In the lab, Tl2PtCl6 (Fm-3m) shows a volume of 25.79 Å³/atom (diffraction).
Q: What does r²SCAN+rVV10 give for Tl2PtCl6 (thallium platinum chloride) in Fm-3m?
A: The volume is 25.3 Å³ per atom.